DFT results

Ba2ZrTiO6 (Pmm2, orthorhombic), at 12 GPa; HSE06; theoretical VBM–CBM gap: 3.9 eV; vs measured: Ba2ZrTiO6 (alloy, Pm-3m) at ambient pressure: band gap 3.3 eV (diffuse reflectance)
RhCo (P3m1, trigonal), P3m1 order with 38% unlike pairs; PBEsol; enthalpy of formation: 0.1 eV/atom
ScIn3N4 (P3m1, trigonal); PBEsol (remark: doubtful); direction-averaged optical dielectric constant: 9.348; zero-frequency electronic refractive index (directional average): 3.057
GaAl2B2N5 (R3m, rhombohedral), -2.4% uniaxial strain along [0001]; PBE; lattice parameter a: 2.953 Å; c: 35.20 Å; ρ: 4.035 g/cc; mean NN distance: 1.700 Å; minimum distance from B to its nearest neighbors: 1.503 Å; maximum distance from B to its first-shell neighbors: 1.508 Å
WNb3S7Se (P3m1, trigonal), at 3 GPa; PBE+D3(BJ); dilatation ΔV/V: -4.995 %
CrNi3 (R-3m, rhombohedral); MEAM (force field); volume: 11 A^3/atom
SnGe3Se4 (C2/m, monoclinic), +1% biaxial strain in the (001) plane, other dimensions held; r2SCAN; mean NN distance: 2.749 Å; minimum distance from Sn to its nearest neighbors: 2.961 Å; maximum distance from Sn to its first-shell neighbors: 2.974 Å
Hf2SSe3 (P3m1, trigonal), -2% biaxial strain in the (0001) plane; PBE+D3(BJ); lowest Γ-point phonon frequency excluding acoustic modes (imaginary reported as negative): 24.64 cm-1